First-principles data

formula & symmetry & system & functional & remark & calculated band-gap energy [eV] & experiment \\
\hline
Y$_{6}$Ga$_{3}$O$_{2}$ & #139 & - & HSE06 & - & 0.00 & - \\
InSnCrF$_{6}$ & #143 & - & DD-RSH-CAM & - & 5.00 & - \\
LiSc$_{4}$Ru$_{2}$ & #166 & - & HISS & - & 0.00 & - \\
MgZn$_{3}$Se$_{4}$ & #215 & - & mBEEF & - & 2.24 & - \\
Cd6Cu & R-3 & - & HSE06 & - & 0.00 & - \\
BaOsGeO6 & P312 & - & HSE06 & - & 1.41 & - \\
Ge$_{4}$Sn$_{2}$STe$_{5}$ & #156 & - & HSE06 & - & 0.43 & - \\
TiAg$_{5}$ & #65 & - & HSE06 & - & 0.00 & - \\
K$_{4}$Li$_{2}$AlGaP$_{4}$ & #23 & at 4 GPa & LDA & - & 1.68 & - \\
Hf$_{2}$SnV$_{2}$Se$_{10}$ & #164 & - & LDA & - & 0.00 & - \\
In$_{3}$Te$_{4}$ & #166 & -3% uniaxial strain along [0001] & r2SCAN & - & 0.00 & - \\
Y$_{3}$As$_{2}$Bi & #164 & P3m1 order with 17% unlike pairs & HSE06 & - & 0.00 & - \\
Cr2Te2BrI & Pmm2 & spins alternating (110) planes & LDA & doubtful: the gap is so narrow that the bands may be crossed or inverted & 0.09 & - \\
BaIn2O4 & P21/m & +1.6% biaxial strain in the (100) plane & TPSSh & - & 3.15 & unstrained BaIn2O4 (monoclinic, P21/c): band gap 2.8 eV (powder, diffuse reflectance) \\
gold(I) oxide & #74 & - & HSE06 & - & 0.91 & - \\
GeSi$_{4}$C$_{2}$ & #160 & +1.5% biaxial strain in the (0001) plane & r2SCAN+D3(BJ)-ATM & - & 0.00 & - \\